DFT results

Formula & Space group & System & Functional & Remark & Result & experimental value \\
\hline
AlSBr & C2/m & Ge dopant on an Al site, on 1 of 12 sublattice sites & DFT-LDA & - & M_tot per cell 0.999 μB; largest atomic spin magnetic moment 0.241 μB & - \\
Sc2GeTe & P6_3/mmc & P dopant on a Ge site, on 1 of 8 sublattice sites & r²SCAN+rVV10 & - & DOS within ~0.4 eV of E_F 0.261 states/eV per atom & - \\
Ga3Al2N2Sb3 & Cm & - & DFT (PBEsol) & - & average volume per atom 20 Å³ per atom & - \\
BaCaZnSe3 & Cmcm & Sr dopant on a Ba site, on 1 of 6 sublattice sites & HSE06 hybrid DFT & - & calculated widest gap in the density of states around E_F 2.812 eV; calculated energy of the lowest unoccupied state relative to the highest occupied state 2.812 eV & - \\
SrMoO4 & P2_1/c & - & r2SCAN meta-GGA & - & average volume per atom 16 Å³ per atom & SrMoO4 (I41/a): volume = 14.64 Å³/atom (298 K, diffraction) \\
MoPt6Pd & P4/mmm & Au dopant on a Pt site (next to 4 Pd and 8 Pt), on 1 of 24 sublattice sites & r2SCAN meta-GGA & - & DOS within ~0.4 eV of E_F 0.928 states/eV per atom & - \\
lenaite (AgFeS2) & - & neutral S antisite on the Ag site, 40-atom supercell, referenced to the pure elements & HSE06 hybrid DFT & - & defect formation energy 2.2 eV & - \\
rutile WO2 & P42/mnm & (101) surface, 9.4 Å film & r²SCAN+SOC & - & DOS within ~0.2 eV of E_F 0.151 states/eV per atom & - \\
Na2AuCoO4 & Amm2 & (0 1 0)-oriented surface, slab thickness = 3.6 Å & r2SCAN meta-GGA & not the ground state & largest atomic spin magnetic moment 1.618 μB & - \\
pyrite-type MgTe2 & Pa-3 & (1 1 0)-oriented surface, slab thickness = 12.4 Å & HSE06@PBE & - & calculated direct band gap 1.688 eV & - \\
RbO8 & P4/mmm & - & r²SCAN+D4 & - & DOS within ~0.4 eV of E_F 0.402 states/eV per atom & - \\
cubic BaZrO3 & Pm-3m & Si substituting for O, 8.33% Si & GW (G0W0@r²SCAN) & - & calculated energy of the lowest unoccupied state relative to the highest occupied state 1.605 eV & - \\
MoSi2C3 & P6_3mc & - & r2SCAN meta-GGA & - & DOS within ~0.4 eV of E_F 0.291 states/eV per atom & - \\
In2NbVO8 & I-4 & - & r2SCAN meta-GGA & - & direction-averaged hole mass m_h (harmonic mean) 1.901 m_0 & - \\
Pb4S2SeTe & C2/m & - & DFT (PBEsol) & - & calculated direct band gap 0.331 eV & - \\
Nb4Mo3Ru2 & P-3m1 & (0001)-oriented surface, slab thickness = 8.2 Å & r2SCAN meta-GGA & - & surface energy σ 3.5 J/m^2 & - \\
ScAlO3 perovskite & - & Mn dopant on a Sc site, on 1 of 8 sublattice sites & PBEsol+U & - & M_tot per cell 4 μB; largest atomic spin magnetic moment 3.971 μB & - \\
Zr2AuAg & I4/mmm & (100) surface, 6.3 Å film & r2SCAN meta-GGA & - & nearest-neighbor distance averaged over all atoms 2.931 Å; film thickness measured between the outermost atomic centers 4.254 Å; shortest interatomic distance d_min 2.907 Å & - \\
IrCo4Al5 & Cmmm & (100) surface, 8.1 Å film & HISS & doubtful & workfunction 4.7 eV & - \\
LiMnSb & P4/nmm & neutral Sb self-interstitial, simulation box of 24 atoms & optB88-vdW & doubtful & M_tot per cell 0.413 μB; largest atomic spin magnetic moment 3.718 μB & - \\
Sr2In & P31m & neutral In interstitial, 27-atom cell, Sr-rich & MS-B86bl & doubtful: it includes the strain energy of another functional's geometry & defect formation energy 0.0 eV & - \\
AgAlSe2 & P-4m2 & Cd dopant on an Ag site, on 1 of 8 sublattice sites & DFT-LDA & - & calculated widest gap in the density of states around E_F 0.390 eV; calculated energy of the lowest unoccupied state relative to the highest occupied state 0.000 eV & undoped AgAlSe2 (I-42d): band gap = 2.7 eV (powder, diffuse reflectance) \\
Ba2Ir3O8 & C2/m & - & MACE-MPA-0 (machine-learned potential) & - & bulk modulus 101 GPa & - \\
Pt4Cu & I4/m & (1 0 1)-oriented surface, slab thickness = 9.8 Å & r²SCAN+rVV10 & - & DOS within ~0.2 eV of E_F 1.329 states/eV per atom & - \\
Ti4Ta3NbC8 & P-1 & neutral Ti-site vacancy (site 2 of 2), simulation box of 32 atoms & HSE06 hybrid DFT & - & DOS within ~0.4 eV of E_F 0.185 states/eV per atom & - \\
TaNb3V2C3 & P3m1 & - & r²SCAN+rVV10+SOC & - & DOS within ~0.4 eV of E_F 0.449 states/eV per atom & - \\
BaAu2Sn & P6_3/mmc & - & PET-OMat-S (machine-learned potential) & - & bulk modulus 42 GPa & - \\
KRhSe2 & P-3m1 & (10-10)-oriented surface, slab thickness = 13.2 Å & LAK & - & conduction band minimum below the vacuum level 3.1 eV & - \\
In2Se5 & I4/m & neutral In-site vacancy, simulation box of 28 atoms & DFT (PBEsol) & doubtful: the moment doesn't fit the electron count, so bands are partly filled on this k-mesh & M_tot per cell 1.625 μB; largest atomic spin magnetic moment 0.103 μB & - \\
Mn5NiCo4 & P4/mmm & - & DFT (PBEsol) & - & magnetization M 2.1 μ_B/atom & - \\
CoPt2Cu2 & R3m & - & DFT (PBEsol) & without LO-TO splitting & highest phonon wavenumber at q = 0 (without LO–TO splitting) 269 1/cm & - \\
CsRb3Cu2As2 & Pm & - & TPSSh & - & calculated widest gap in the density of states around E_F 1.544 eV; calculated energy of the lowest unoccupied state relative to the highest occupied state 1.544 eV & - \\